Computed values

With r2SCAN, we obtain for GaZn2Sr3 (space group C2/c) a magnetic moment of 0.00 μB/atom.
In the lab, NiHf2 (I4/mcm) shows a volume of 17.95 Å³/atom (diffraction). Calculations on NiHf2 (space group I4/mcm) with r2SCAN yield a volume of 17.7 Å³/atom.